First-principles data

According to GGA-PBEsol, zinc gallate spinel (at 3 gigapascals) (remark: without LO-TO splitting) has a highest phonon wavenumber at q = 0 (without LO–TO splitting) of 701 cm^-1. Experiment gives ZnGa2O4 (Fd-3m) at ambient pressure a highest zone-centre phonon of 714 cm⁻¹ (Raman).
According to GGA-PBEsol, BGa<sub>3</sub>P<sub>4</sub> in R3m, no. 160 (+2% uniaxial deformation along [0001], cell otherwise fixed) (remark: without LO-TO splitting) has a highest phonon wavenumber at q = 0 (without LO–TO splitting) of 694 cm^-1.
At the MACE-MPA-0 (machine-learned potential) level, antiperovskite AgMn<sub>3</sub>N (remark: not the ground state; without LO-TO splitting) shows a highest phonon wavenumber at q = 0 (without LO–TO splitting) of 550 cm^-1.
According to r²SCAN, Ag<sub>4</sub>Au<sub>2</sub>NbS<sub>8</sub>Ta in P-4m2, no. 115 ((001) in-plane biaxial strain of -3%) (remark: without LO-TO splitting) has a highest phonon wavenumber at q = 0 (without LO–TO splitting) of 390 cm^-1.
At the r²SCAN level, S<sub>2</sub>Sn<sub>5</sub>Te<sub>3</sub> in Cm, no. 8 ((001) in-plane biaxial strain of +2%) (remark: without LO-TO splitting) shows a highest phonon wavenumber at q = 0 (without LO–TO splitting) of 228 cm^-1.
According to GGA-PBEsol, L12 Pd3Sn in Pm-3m (+2% biaxial strain in the (110) plane) (remark: without LO-TO splitting) has a highest phonon wavenumber at q = 0 (without LO–TO splitting) of 207 cm^-1.
According to GGA-PBEsol, GaIn<sub>3</sub>Pd<sub>6</sub>Tl<sub>2</sub> in Cmmm, no. 65 (remark: without LO-TO splitting) has a highest phonon wavenumber at q = 0 (without LO–TO splitting) of 197 cm^-1.
According to rVV10, Zr2TiTe6 in P-3m1 (remark: without LO-TO splitting) has a highest phonon wavenumber at q = 0 (without LO–TO splitting) of 234 cm^-1.
According to r2SCAN+rVV10, rhombohedral graphite (C) in R-3m (+2.25% shear strain between [1-100] and [11-20]) (remark: without LO-TO splitting) has a highest phonon wavenumber at q = 0 (without LO–TO splitting) of 1607 cm^-1. Experiment gives unstrained C (diamond, Fd-3m) a highest zone-centre phonon of 1332 cm⁻¹ (single crystal, T2g, Raman).
According to GGA-PBEsol, Eu<sub>2</sub>FeH<sub>6</sub> in Fm-3m, no. 225 ((001) in-plane biaxial strain of +1%) (remark: without LO-TO splitting) has a highest phonon wavenumber at q = 0 (without LO–TO splitting) of 1596 cm^-1.
At the EAM (force field) level, PtCu2 in Fm-3m (remark: without LO-TO splitting) shows a highest phonon wavenumber at q = 0 (without LO–TO splitting) of 199 cm^-1.
At the GGA-PBEsol level, Au<sub>5</sub>Co in Cmmm, no. 65 (remark: not the ground state; without LO-TO splitting) shows a highest phonon wavenumber at q = 0 (without LO–TO splitting) of 165 cm^-1.